Computed values

Compound & Symmetry & System & Method & Remark & Result & expt. \\
\hline
HfTeSe4 & P2/m & sheet, 3 layers & LAK & - & theoretical smallest direct gap 1.125 eV & - \\
Cs2NH5 & Cm & (010) surface, 10.9 Å film & sX-LDA & - & theoretical smallest direct gap 2.881 eV & - \\
Y2CN2O2 & P-3m1 & (11-20) surface, 5.5 Å film & r2SCAN+rVV10 & - & theoretical smallest direct gap 3.118 eV & - \\
MgZn2Te3 & I-4m2 & (100) facet, thickness t = 6.5 Å & r2SCAN+D4 & - & theoretical smallest direct gap 2.283 eV & - \\
InAlS2Se & Cmc2_1 & - & LDA & - & theoretical smallest direct gap 1.664 eV & - \\
LaH2I & P-3m1 & sheet, 2L & N12-SX & - & theoretical smallest direct gap 3.470 eV; hole mass (harmonic mean over directions) 0.865 m_e & - \\
ordered Hf0.25Zr0.5Ti0.25S2 & Pm & - & optB88-vdW & - & theoretical smallest direct gap 0.768 eV & - \\
BiSb3Te6 & Pm & - & PBE0@PBE & doubtful: the k-mesh, or the interpolation on it, may be too coarse & theoretical smallest direct gap 1.227 eV & BiSb3Te6 (alloy, R-3m): band gap 0.17 eV (FTIR absorption edge) \\
ordered Zr0.5Ti0.5SSe & P2/m & - & mBEEF & - & theoretical smallest direct gap 0.371 eV & - \\
MgCd4O5 & - & (001) film, about 9 Å thick & HSE12s & - & theoretical smallest direct gap 2.214 eV & - \\
CaAl2Te4 & P4/nbm & - & HSE03 & - & theoretical smallest direct gap 1.873 eV; hole mass (harmonic mean over directions) 0.478 m_e & - \\
FrRbCu2Te2 & Cm & (010) facet, thickness t = 6.5 Å & HSE & - & theoretical smallest direct gap 2.216 eV & - \\